Calculations on the niobium nickel silicide NbNiSi₂ [P4/nmm] with MACE-MPA-0 (machine-learned potential) yield a volume of 14.0 Å^3/atom.
Calculations on the strontium magnesium selenide SrMgSe₂ [R3̄m] with r2SCAN+SOC yield a volume of 25.4 Å^3/atom.
With SevenNet-l3i5 (machine-learned potential), we obtain for the barium strontium zirconium oxide Ba₃Sr₃ZrO₈ [C2/m] a volume of 19.8 Å^3/atom.
Calculations on RhBr3 [C2/m] with HSE06+D3 yield a volume of 26.8 Å^3/atom.
Calculations on the lanthanum iron palladium oxide La₂FePdO₆ [R3̄] with DFT (r2SCAN) (remark: not the ground state) yield a volume of 12.4 Å^3/atom.
With DFT (r2SCAN), we obtain for In₆TeSe₃S₄ [P1] a volume of 24.7 Å^3/atom.
With MACE-MPA-0 (machine-learned potential), we obtain for MoRh₂Al intermetallic [P4/mmm] a volume of 14.1 Å^3/atom.
Calculations on Ta4CoIr3Ge4 [Pm] with DFT-PBEsol yield a volume of 14.9 Å^3/atom.
With SevenNet-l3i5 (machine-learned potential), we obtain for MoNi4 [I4/m] a volume of 11.7 Å^3/atom. In experiments on MoNi4 (I4/m), the volume is 11.66 Å³/atom (diffraction).
Calculations on LaPdAuSn₂ intermetallic [P2₁/m] with PET-OMat-S (machine-learned potential) yield a volume of 24.0 Å^3/atom.
With DFT (r2SCAN), we obtain for the cobalt hafnium titanium silicide Co₆HfTi₂Si₆ [Fmmm] a volume of 12.7 Å^3/atom.
With PET-OMat-S (machine-learned potential), we obtain for Ba₃RuPd₄Au₄ intermetallic [P2] a volume of 22.1 Å^3/atom.